Simulation summary

| Compound | Symmetry | System | Theory | Remark | Calculated energy band gap [eV] | measured |
|---|---|---|---|---|---|---|
| CdHg2ZnTe4 | P-4m2 | - | PBEsol+D3(BJ) | - | 0.20 | - |
| MgAg2SnS4 | I-42m | - | HSEsol | - | 1.55 | - |
| Ca2Cu2AsSb | P-6m2 | +2.4% biaxial strain in the (10-10) plane | MS-PBEl | - | 0.00 | - |
| BaSr2ZnSi2O8 | P-3m1 | -0.75% biaxial strain in the (11-20) plane | DD-r²SCANH | - | 8.11 | - |
| PbSnS3 | C2/m | on the lattice of BaSnS3 | vdW-DF-cx | doubtful: the gap is so narrow that the bands may be crossed or inverted | 0.09 | unstrained PbSnS3 (orthorhombic, Pnma): band gap 1.05 eV |
| MnIrRhSn | Pmmm | on the lattice of MnCoIrSn | MS-B86bl | doubtful: it relaxed to a cell whose proportions differ from the given one's by over 8% | 0.00 | - |
| ZrVI6 | P-31m | - | PBEsol+DMFT | not the ground state | 1.32 | - |
| Mo2GeSi3 | P4mm | - | LDA (VWN) | - | 0.00 | - |
| orthorhombic tridymite (SiO2) | C2221 | at 4.5 GPa | LDA | - | 6.07 | SiO2 (hexagonal, P3121) at ambient pressure: band gap 8.9 eV (direct) |
| Mg3ZnO4 | P3m1 | - | vdW-DF3-opt1 | - | 2.14 | - |
| Ca2HgF6 | Immm | -1.2% biaxial strain in the (001) plane | DD-RSH-CAM | - | 8.57 | - |
| BaMgS2 | Cmcm | - | HSE | - | 3.24 | - |
| Ru2GeSb | Pmc21 | - | HSE | - | 0.00 | - |
| Zr2TaIr | Cmmm | - | BEEF-vdW | - | 0.00 | - |
| LiBeAs | P4/nmm | +1.5% biaxial strain in the (100) plane | LDA | - | 0.84 | - |
| Hg4LaCd | P4/mmm | on the lattice of Mg4LaCd | SCAN | - | 0.00 | - |
| NaLi3Cu4S4 | C2/m | - | HSE | - | 1.75 | - |
| CsRbNa2Se2 | P4mm | - | r²SCAN+D3(BJ) | - | 2.66 | - |
| InGaN2 | R3m | - | r²SCAN0 | - | 2.17 | In0.5Ga0.5N (alloy, wurtzite, P63mc): band gap 1.75 eV (film, 295 K, optical absorption) |
| MoSSe | Cm | +2.25% biaxial strain in the (100) plane, other dimensions held | OFR2 | - | 0.63 | MoSSe (P3m1): optical gap 1.78 eV (film, 1 layer, 0 K, photoluminescence of the neutral exciton) |
| PdTl2F6 | Fm-3m | - | HSE | - | 3.07 | - |
| BaAgSeF | P4/nmm | - | AK13 | - | 2.59 | - |
| InAlP2 | P-4m2 | +3% biaxial strain in the (100) plane | QSGW | - | 2.05 | Al0.5In0.5P (alloy, F-43m): smallest direct gap 2.69 eV (film, 5 K) |
| MgV2S6 | C2/m | -3% biaxial strain in the (001) plane | SOGGA11-X | - | 3.13 | - |
| MgCuO2 | Cmme | +3% uniaxial strain along [010], other dimensions held | rev-vdW-DF2 | - | 0.00 | - |
| PbCdSSe | R3m | - | GGA-PBEsol | - | 0.50 | - |
| Mg2CdZnS4 | P3m1 | - | B1WC | - | 2.99 | - |
| ZrSi4C5 | I-4 | - | vdW-DF3-opt1 | - | 1.82 | - |
| TiZn3 | P4/mmm | - | GGA-PBEsol | - | 0.00 | - |
| rhombohedral MoS2 | - | +3% uniaxial strain along [0001] | HSE06+D3(BJ) | - | 1.60 | - |
| W2IrCo | P4/mmm | on the lattice of W2IrRh | HSE | - | 0.00 | - |
| Sc4Al3N7 | R3m | - | MS-B86bl | - | 0.58 | - |